Task: estimate the HSE06 result for a (110)-oriented Mo5WNb4 surface (P4/mmm) (6.8 Å thin film).
Answer: computed band gap 0.00 eV

Q: What does PBEsol give for a (110)-oriented Ga3RhSc4 surface (P4/mmm) (4.7 Å thin film)?
A: The work function is 3.69 eV.

Q: What does HSE06 give for a (001)-oriented Ga5Rh2 surface (C2/c) (10.7 Å thin film)?
A: The work function is 4.12 eV.

Q: What does r2SCAN give for S substituting for Br (site 1 of 2) in CsYIn2Br6 (R3) (1 in 18)?
A: The net spin moment of the cell is 1 μB and the largest spin moment on one atom is 0.240 μB.

Task: estimate the r2SCAN result for a Na_Ca center in Ni3Fe2Ca (P6/mmm) (1 out of 6).
Answer: density of states within about 0.4 eV of the Fermi level 0.526 states/eV per atom, spin polarisation near the Fermi level -51.03 %, net spin moment of the cell 45.05 μB and largest spin moment on one atom 3.049 μB

Task: estimate the HISS result for a (100)-oriented BiSnAg surface (I4mm) (5.0 Å thin film).
Answer: work function 3.90 eV

Q: What does PBEsol give for a (110)-oriented VMgO3 surface (Cmcm) (9.3 Å thin film)?
A: The largest spin moment on one atom is 0.747 μB.

Q: What does DSH give for GaCsS3 (P21/c)?
A: The computed widest gap near the Fermi level is 5.019 eV and the computed gap between filled and empty levels is 5.019 eV.
As measured, GaCsS3 (P21/c) has a band gap of 2.78 eV (powder, optical absorption edge).

Q: What does PBEsol give for a C_i^0 center in AlPt9Ta2 (P4/mmm) (relative to the pure elements, supercell of 24 atoms)?
A: The formation energy is 2.40 eV.

Q: What does HSE06 give for a Li_Pd center (11-fold site) in Pd2Ge (P31m) (1 out of 18)?
A: The substitution energy is -0.03 eV.

Q: What does BLYP give for MoNb2Ti (F-43m)?
A: The density of states within about 0.2 eV of the Fermi level is 1.531 states/eV per atom and the mean Fermi velocity is 4.352 10⁵ m/s.

Task: estimate the r²SCAN+SOC result for a Pd_Cu^0 center (site 3 of 4) in Sn5Cu4Au2Pd (P3m1) (36-atom supercell).
Answer: density of states within about 0.4 eV of the Fermi level 0.402 states/eV per atom

Task: estimate the HSE06 result for a (100)-oriented Ga2Ti2Y surface (I4/mmm) (6.0 Å thin film).
Answer: net magnetic moment 0.76 μB per atom

Q: What does rVV10 give for a Pb_Al center (site 3 of 3) in SnAl6ZnN8 (P-42m) (1 out of 12) (remark: doubtful)?
A: The net spin moment of the cell is 0.109 μB and the largest spin moment on one atom is 0.017 μB.

Q: What does PBEsol give for a (001) surface slab of Ru6V5Mg (~13 Å slab cut parallel to {110} of the cubic parent structure, with Ni occupying the outermost Ru sites)?
A: The work function is 4.41 eV.

Task: estimate the r²SCAN+rVV10 result for an In_Mn center in MnS (I-4m2) (1 out of 16).
Answer: computed widest gap near the Fermi level 1.463 eV and computed gap between filled and empty levels 0.316 eV

Task: estimate the r2SCAN result for a (010) film of Cr2B (about 7 Å thick).
Answer: computed band gap 0.00 eV

Task: estimate the r2SCAN result for Al3Pt4ScLa2 (P-4m2).
Answer: density of states within about 0.4 eV of the Fermi level 0.685 states/eV per atom

Q: What does optB88-vdW give for beta-W-type InNb3?
A: The density of states within about 0.4 eV of the Fermi level is 1.357 states/eV per atom.

Task: estimate the PBEsol result for a Ni_Rh center in a sheet of RhSbS3 (1 out of 8) (remark: doubtful: the moment doesn't fit the electron count, so bands are partly filled on this k-mesh).
Answer: net spin moment of the cell 1.5 μB and largest spin moment on one atom 0.906 μB

Q: What does TM give for a P_Te center (site 7 of 8) in Hg10SSeTe8 (P1) (1 out of 16) (remark: doubtful: it includes the strain energy of another functional's geometry)?
A: The substitution energy is 0.94 eV.

Task: estimate the PET-OMat-S (machine-learned potential) result for a Fe_Ge center (5-fold site) in tetragonal Ru2Ge3 (1 out of 24).
Answer: substitution energy 1.92 eV

Q: What does WC give for a (101)-oriented CuRh5 surface (P4/mmm) (10.4 Å thin film)?
A: The computed band gap is 0.00 eV.

Task: estimate the HISS result for a (100)-oriented InCu3Se4 surface (I-42m) (8.4 Å thin film) (remark: doubtful: it includes the strain energy of another functional's geometry).
Answer: surface energy 0.66 J/m²

Q: What does TASK give for Sr2HgAsSb (Cmc21)?
A: The computed smallest direct gap is 0.541 eV.

Task: estimate the LDA result for AlCu3Ag3 (R3m).
Answer: density of states within about 0.4 eV of the Fermi level 0.279 states/eV per atom

Q: What does PBEsol give for Rh6Hf2C (Fm-3m)?
A: The density of states within about 0.4 eV of the Fermi level is 0.523 states/eV per atom.

Q: What does r2SCAN give for Sn2Al3RhSc3 (P-62m)?
A: The formation energy is -0.78 eV per atom.

Q: What does PBEsol give for a Sb_Si center in GaPd2SrSi (P4/nmm) (1 out of 8)?
A: The substitution energy is 0.01 eV.

Q: What does rev-vdW-DF2 give for a (110)-oriented MnTaTi2 surface (P4/mmm) (4.2 Å thin film)?
A: The work function is 4.40 eV.

Task: estimate the LDA result for a (100) film of GeTe (about 12 Å thick, with Cd for the outermost Ge) (remark: doubtful).
Answer: work function 4.93 eV

Q: What does r2SCAN give for MgBaF4 (Cmc21)?
A: The volume is 14.5 Å³ per atom.
Measurements on it find a volume of 14.53 Å³/atom (250 K, diffraction).